L10 FeNi by LDA (VWN) => magnetic moment 1.5 μB/atom [experimental value: Fe0.5Ni0.5 (alloy, Fm-3m): saturation moment per atom = 1.65 μB (magnetisation)]
Sr2ZrRuO6 in I4/m, tetragonal, (001) biaxial strain, ε = -3% by HSE => magnetic moment 0.2 μB/atom
SrEu3O4 in Pm-3m, cubic by PBEsol+U => magnetic moment 2.6 μB/atom
γ-sodium ferrite, initial structure: P41212 by GGA-PBEsol (remark: not the ground state) => magnetic moment 1.2 μB/atom [experimental value: NaFeO2 (R-3m): saturation moment per atom = 1.25 μB (in a saturating field, pulsed-field magnetization to 25 T)]
LaBiFe2O6 in R3, rhombohedral, -4.5% (11-20) biaxial strain, out-of-plane dimension fixed by GGA-PBE => magnetic moment 0.0 μB/atom
iron thiogallate, freestanding sheet, in-plane ε_xx = ε_yy = +0.75% by GGA-PBEsol => magnetic moment 0.5 μB/atom
L12 Ni3Fe in Pm-3m, +1% uniaxial strain along [001] by DFT-LDA => magnetic moment 1.1 μB/atom [experimental value: unstrained Fe0.25Ni0.75 (Pm-3m): saturation moment per atom = 1.22 μB (single crystal, 300 K, atomically ordered, volume magnetization)]
VNb2TaO8 in Cmm2, orthorhombic, (001) biaxial strain, ε = -0.5% by GGA-PBEsol => magnetic moment 0.3 μB/atom